## SC16 GaAs in Pa-3
r2SCAN50 results
V/N: 20.4 Å^3/atom
lab value: GaAs (F-43m): volume = 22.59 Å³/atom (diffraction)